DFT results

Q: What does B3LYP give for orthorhombic BaF₄Zn [Cmc2₁]?
A: The static permittivity is 13.4.

Q: What does r2SCAN+rVV10 give for hexagonal close-packed Zn?
A: The isotropic shear modulus is 47.6 GPa, the isotropic Young's modulus is 121 GPa, the isotropic Poisson's ratio is 0.269, the elastic constant C11 is 209 GPa, the elastic constant C12 is 52.4 GPa and the elastic constant C13 is 71.8 GPa.
Experiment gives Zn (P63/mmc) a shear modulus of 41.9 GPa (hcp, polycrystal, 293 K), a Young's modulus of 104.5 GPa (298 K, commercially pure), a Poisson's ratio of 0.25 (polycrystal, 295 K), a C11 of 161 GPa (hcp, single crystal, 298 K), a C12 of 34.2 GPa (hcp) and a C13 of 50 GPa (hexagonal, single crystal, 298 K).

Q: What does PBE+D3 give for α-V2O5 [Pmmn]?
A: The lattice constant a is 3.545 Å, the lattice constant b is 11.592 Å and the lattice constant c is 4.406 Å.
Experiment gives V2O5 (Pmmn) a = 3.571, b = 11.544, c = 4.383 Å (diffraction, on the paper's own axes).

Task: estimate the GGA-PBEsol result for defect chalcopyrite HgIn₂Te₄ [I4̄].
Answer: energy of formation -0.25 eV per atom